Compound  Space group  Case  Method  Result  experiment
zirconium orthogermanate  I4₁/a  temperature: 300  Boltzmann equation in r2SCAN  r2SCAN direction-averaged lattice thermal conductivity κ_L at 300 K 13.12 W/(m K); smallest principal value of the lattice thermal conductivity tensor at 300 K from the Boltzmann transport equation with r²SCAN 9.42 W/(m K); κ_ph anisotropy ratio (max/min, 300 K, r2SCAN-BTE) 1.59; r2SCAN BTE mode-averaged phonon linewidth normalized by frequency at 300 K 1.11 %; r2SCAN BTE coherent share of κ_lat at 300 K 2.98 %  -
CuZnW2O8  P-1  -  r2SCAN+U with independent particles and r2SCAN+U's gap  difference in optical absorption threshold between polarizations 0.31 eV; IPA optical dielectric constant 5.95; optical absorption coefficient α at 589 nm 3.29 per μm  -
YTaCo₄B₄  P4/mmm  -  PBEsol  calculated energy band gap 0.00 eV  -
Mg3Pd4Bi  R-3m  -  r2SCAN  mean atomic volume 17.0 Å3/atom  -
CsAgCu₂Cl₄  I222  -  HSE06  calculated energy band gap 3.54 eV  -
TaFePt₆  P4/mmm  -  r2SCAN  maximum magnetic moment on an individual atom 3.58 μB; spontaneous magnetization 0.00 T; magnitude of the spin polarisation of the Fermi-level density of states 0.00 %; magnetic energy difference ΔE = E_other − E_FM (lowest-energy other order) -60 meV per magnetic atom  -
breithauptite (nickel monoantimonide)  P6₃/mmc  -  r2SCAN, at 300 K with vibrations  equilibrium volume at 300 K (r2SCAN + phonons) 17.35 Å3/atom  volume = 17.28 Å³/atom (diffraction)
KSn₄S₈  C2/m  -  r2SCAN+rVV10  bulk modulus K 25 GPa  -
La₂Mg₆Sn₃  P6̄2m  -  r2SCAN  mean atomic volume 26.5 Å3/atom  -
Li₄MgAu  P6/mmm  -  r2SCAN, intrinsic part, bands filled at 300 K  r2SCAN spin Hall conductivity with spin polarization parallel to the spin current 187 ħ/e S/cm; spin Hall conductivity (r2SCAN) 309 ħ/e S/cm  -
ZrGeSi  Cmcm  -  r2SCAN  G-modulus 90.4 GPa; Young's modulus E 218 GPa  -
LiBa3Os2O9  P63/mmc  -  r2SCAN  mean atomic volume 13.7 Å3/atom  volume = 13.75 Å³/atom (diffraction)
LaSb₃S₆  P2₁/m  -  HSE06  calculated lowest direct bandgap 1.61 eV  -
AgMgGaSe₃  Cm  -  r2SCAN+rVV10  heat of formation -0.80 eV/atom  -
Os3Ge7  Im-3m  -  r2SCAN, from the optical spectrum  plasma frequency of the Drude term 2.87 eV  -
triiron silicide(110) surface  Fm3̄m  -  r2SCAN  vacuum work function 4.73 eV  -